r2SCAN gives Zr2Pt2InSb (P-4m2) a CBM effective mass of 1.03 mₑ.
r²SCAN+rVV10 gives LiSn₂P₂ (lithium tin phosphide) (R-3m, no. 166) an atomic volume of 24 Å³ per atom.
Experimentally, KLiP2O6 (P21/c) has a volume of 13.83 Å³/atom (diffraction). a learned potential, on a structure that the potential relaxed and DFT didn't gives KLiP₂O₆ (Fdd2, no. 43) a volume after relaxation with a machine-learning interatomic potential instead of DFT of 14.11 Å³ per atom, an energy of formation ΔE_f from a machine-learned interatomic potential at the geometry optimized with that potential rather than DFT of -2.470 eV/atom and a ΔE_MLIP vs. competing phases (MLIP-relaxed, not DFT-relaxed) of 120 meV atom⁻¹.
r2SCAN gives KBaGeP₂ (Fmmm, no. 69) a ΔH_f of -0.8 eV/atom.